Computed values

Cd₃ZnS₂Se₂ (Pm, No. 6) by DFT (PBEsol) -> cell parameter a 7.155 Å, lattice constant b 4.128 Å, cell parameter along the c axis 7.183 Å, volumetric mass density 5.190 g/cc, mean nearest-neighbour distance 2.455 Å, angle β between the conventional lattice vectors a and c 109.6 deg
Hf₃NbN₄ (P4/mmm, No. 123) by MACE-MPA-0 (machine-learned potential) -> elastic stiffness c44 87.22 GPa, ν_VRH 0.316, v_L (polycrystal) 6.017 km/s, aggregate shear-wave velocity V_S 3.124 km/s, θ_D from the mean sound velocity 460.8 K
cubic CaMoO₃, at 3 gigapascals by PW91 -> near-Fermi-level density of states (DOS, window half-width ≈ 0.2 eV) 0.361 states/eV per atom
BiAlS₃ (R3c, No. 161), at 1.5 gigapascals by HSE06 hybrid DFT -> computed minimum direct band gap 2.533 eV
Ti₂Cl₃I₃ (Amm2, No. 38), uniaxially strained by +1% along [100] by PBE+D3(BJ) -> highest spin magnetic moment among all atomic sites 0.136 μB, strain energy per atom 0.258 meV/atom, uniaxial stress σ (positive in tension) 0.558 GPa
VCr₂AlO₆ (R3, No. 146), ε_biax = +1% in the (0001) plane by DFT (PBE) (remark: not the ground state) -> net magnetization 0.8 Bohr magnetons per atom
AuPb₂Sn₂ (Ccc2, No. 37) by DFT (PBEsol) -> volume 27 Å3/atom
Li2NbBiO6 (R3), +3.6% biaxial strain in the (0001) plane by DFT (PBE) -> strain energy per atom 20.40 meV/atom, avg. in-plane stress (+ = tension) 7.391 GPa
Mn₃NiSb₃As₅ (Pm, No. 6) by DFT (PBE) (remark: not the ground state) -> ⟨d⟩ from the Mn site to its 6 NNs 2.481 Å
LiOH (anhydrous lithium hydroxide) (R3m, No. 160), uniaxially strained by -1.5% along [0001] by DFT (PBEsol) (remark: without LO-TO splitting) -> top zone-centre optical mode 3537 cm-1 [experiment: unstrained LiOH (P4/nmm): highest zone-centre phonon 3678 cm⁻¹ (powder, infrared absorption)]
Ta₂W₃ (Fmmm, No. 69) by r2SCAN meta-GGA -> near-Fermi-level density of states (DOS, window half-width ≈ 0.2 eV) 0.559 states/eV per atom
FeSO3F (P21/c) by PBE+U -> E_form -1.8 eV per atom
cubic barium zirconium oxide, under biaxial strain of +2% in the (110) plane, other dimensions fixed by MACE-MPA-0+D3(BJ) (machine-learned potential) -> strain energy per atom 13.16 meV/atom, avg. in-plane stress (+ = tension) 6.603 GPa
Heusler MnCo2Si (Fm-3m) by DFT (PBE) -> cell parameter a 5.626 Å, volumetric mass density 7.492 g/cc, mean nearest-neighbour distance 2.436 Å [experiment: a = 5.654 Å (L21, 298 K)]
AlInAu₂Sb₄ (P222, No. 16) by PET-OMat-S (machine-learned potential) (remark: without LO-TO splitting) -> top zone-centre optical mode 229 cm-1
Si₂CGe (Cm, No. 8), uniaxially strained by -1.2% along [100] by DFT-LDA -> volume 15 Å3/atom
WMoN (R3m, No. 160) by DFT (PBEsol) -> volume 12 Å3/atom
MoWSe₄ (P6̄m2, No. 187) by rVV10 -> compression modulus 51 GPa
Mn6InGaC2 (P4/mmm) by revPBE (remark: doubtful: it includes the strain energy of another functional's geometry) -> E_form -0.1 eV per atom
MgSiSb₂ (R3m, No. 160) by optB88-vdW -> near-Fermi-level density of states (DOS, window half-width ≈ 0.2 eV) 0.320 states/eV per atom, average Fermi velocity 3.607 10⁵ m/s
Pt₂CuAl (P4/mmm, No. 123), under uniaxial strain of +3.6% in the [001] direction, other dimensions fixed by r2SCAN+rVV10 -> near-Fermi-level density of states (DOS, window half-width ≈ 0.2 eV) 0.220 states/eV per atom
Hf₂ZrTiO₈ (C222, No. 21), under biaxial strain of +1.5% in the (001) plane, other dimensions fixed by r2SCAN meta-GGA -> strain energy per atom 7.373 meV/atom, avg. in-plane stress (+ = tension) 5.697 GPa
ZrNiSi2 (Pmn21), +0.75% biaxial strain in the (100) plane by DFT (PBEsol) -> volume 14 Å3/atom
Hg₂SnSe₂Te (P3m1, No. 156), at 1.5 gigapascals by DFT (PBE) -> volume 26 Å3/atom
W₃MoSe₈ (Pmm2, No. 25), ε_biax = +3% in the (010) plane by PBE+D3(BJ) -> volume 21 Å3/atom
GeSnS₂Se₂, nanosheet, uniaxial strain of -1.2% parallel to the shortest primitive vector by GLLB-SC -> m_e* 0.40 mₑ
ScPb2SbO6 (Imm2), -0.8% biaxial strain in the (100) plane by DFT-LDA -> m_e* 0.34 mₑ
ZrTiMoN₃ (P3m1, No. 156) by MACE-MPA-0 (machine-learned potential) (remark: without LO-TO splitting) -> top zone-centre optical mode 482 cm-1
TaWSSe₃ (P3m1, No. 156) by PBE+D3(BJ) -> cell parameter a 3.319 Å, cell parameter along the c axis 12.55 Å, volumetric mass density 8.795 g/cc, mean nearest-neighbour distance 2.524 Å, minimum first-shell distance around Ta 2.573 Å, maximum distance from Ta to its first-shell neighbors 2.576 Å
In₂AlN₃ (P3̄m1, No. 164) by DFT (PBEsol) -> computed E_gap 0.9 eV
cubic barium lead oxide by WC (remark: doubtful) -> near-Fermi-level density of states (DOS, window half-width ≈ 0.2 eV) 0.117 states/eV per atom
CuP₂SbSe₆ (P3̄1c, No. 163), under biaxial strain of +1.6% in the (112̄0) plane, other dimensions fixed by PBE+D3(BJ) -> m_e* 0.19 mₑ